According to BEEF-vdW, the Nb-Cu-Ni-Pt compound Nb8CuNi3Pt12 [R-3m, no. 166] has an atomic volume of 16.0 Å3/atom.
At the DFT-PBEsol level, Hf3Ge2 (hafnium germanide) [P4/mbm, no. 127] (at 5 gigapascals) shows an atomic volume of 17.7 Å3/atom.
At the DFT (LDA) level, AgTaO3 (silver tantalum oxide) [Pm-3m, no. 221] shows an atomic volume of 11.9 Å3/atom. Experimentally, AgTaO3 (R3c) has a volume of 12.10 Å³/atom (diffraction).
According to MACE-MPA-0 (machine-learned potential), Co3Ni [P63/mmc] (-1.6% uniaxial strain along [1-100]) has an atomic volume of 10.8 Å3/atom.